First-principles data

When Ag2ZnTiTe4 (I-4, tetragonal) is calculated with HSE06, the theoretical smallest direct gap is 1.697 eV and the hole mass (harmonic mean over directions) is 0.488 m_e.
When YScInN3 (P3m1, trigonal) is calculated with PBEsol, the theoretical smallest direct gap is 1.973 eV.
We ran PBEsol on CdGa4P4Se (R3m, rhombohedral) (ε_[0001] = -1%, uniaxial) (remark: doubtful) and found that its static dielectric constant is 12.7.
We ran LDA on O3-type sodium cobalt oxide ((0001)-plane biaxial strain: +1%) and found that its energy relative to the unstrained cell is 2.233 meV/atom and its mean in-plane stress, positive in tension is 3.975 GPa.
When NbMoCuAl5 (Pmm2, orthorhombic) is calculated with TPSS, the density of states within about 0.2 eV of the Fermi level is 0.329 states/eV per atom.
We ran rVV10 on orthorhombic Sb2Se3 (Pnma) (+2% uniaxial strain along [001], other dimensions held) and found that its energy relative to the unstrained cell is 1.570 meV/atom and its uniaxial stress, positive in tension is 0.830 GPa.
We ran r2SCAN on PbSi7C2Ge6 (Imm2, orthorhombic) (ε_[001] = +0.8%, uniaxial) and found that its density of states within about 0.4 eV of the Fermi level is 0.191 states/eV per atom, its energy relative to the unstrained cell is 0.310 meV/atom and its uniaxial stress, positive in tension is 0.729 GPa.
We ran r2SCANh on CuNbO3 (C2/m, monoclinic) ((001)-plane biaxial strain: -1%) and found that its theoretical band gap is 2.06 eV. In experiments on unstrained CuNbO3 (C2/m), the optical gap is 2.0 eV (at an unstated temperature).
We ran PBEsol on Li2Ga2STe3 (C2, monoclinic) and found that its volume is 26.6 Å³/atom.
We ran evGW@r2SCAN on Sr2ZnAsSb (P2_1/m, monoclinic) and found that its theoretical band gap is 1.09 eV.
When B4N2AsP (Pm) is calculated with LDA, the density of states within about 0.4 eV of the Fermi level is 0.030 states/eV per atom.
When TiSiO4 (I-4) (+3% biaxial strain in the (001) plane) is calculated with GW (G0W0 from HSE06), the theoretical band gap is 7.59 eV.
We ran r2SCAN on MoNi2 (P6/mmm, hexagonal) and found that its bulk modulus is 256 GPa.
When GaBNP (Pmc2_1, orthorhombic) is calculated with HSE06, the theoretical smallest direct gap is 1.514 eV.
We ran SevenNet-l3i5 (machine-learned potential) on Ti3Pt2PdZn2Al (Amm2, orthorhombic) and found that its bulk modulus is 145 GPa.
When BaCu2InS4 (I222, orthorhombic) is calculated with HISS, the density of states within about 0.2 eV of the Fermi level is 0.346 states/eV per atom.
We ran PET-OMat-S (machine-learned potential) on Pb3Ge5 (Amm2, orthorhombic) (remark: doubtful: it relaxed to a cell whose proportions differ from the given one's by over 8%) and found that its volume is 30.9 Å³/atom.
We ran SCAN on Au3Rh (Pm-3m, cubic) (remark: doubtful: it includes the strain energy of another functional's geometry) and found that its formation energy is 0.15 eV/atom.
We ran PBEsol on stannic oxide (P4_2/nmc, tetragonal) and found that its highest zone-centre vibration of the computed cell is 703.2 cm⁻¹.
When Ag2InGaTe4 (I-42m, tetragonal) is calculated with PBEsol, the formation energy is -0.21 eV/atom.
We ran PBEsol on CaSr3Zn2 (P4mm, tetragonal) and found that its resistivity times mean free path, ρλ (in the basal plane) is 17.24 10⁻¹⁶ Ω m², its resistivity times mean free path, ρλ (along c) is 22.14 10⁻¹⁶ Ω m², its Poisson's ratio (Hill average) is 0.217, its longitudinal speed of sound in a polycrystal is 3.424 km/s, its transverse speed of sound in a polycrystal is 2.059 km/s and its elastic Debye temperature is 210.2 K.
When Y2RuCoZn (Imm2) is calculated with PBEsol, the density of states within about 0.2 eV of the Fermi level is 0.785 states/eV per atom, the shear modulus (Hill average) is 41.15 GPa, the Young's modulus (Hill average) is 109.5 GPa, the Poisson's ratio (Hill average) is 0.331, the longitudinal speed of sound in a polycrystal is 4.728 km/s and the transverse speed of sound in a polycrystal is 2.377 km/s.
We ran PBEsol on RbCd4P2As (P4/mmm, tetragonal) and found that its formation energy is -0.17 eV/atom.
We ran r2SCAN on Nb5Mo3 (Cmmm, orthorhombic) (lattice fixed to that of V5Mo3) and found that its electron-phonon coupling constant λ is 0.348 and its electrons' mean free path at 300 K is 14.70 nm.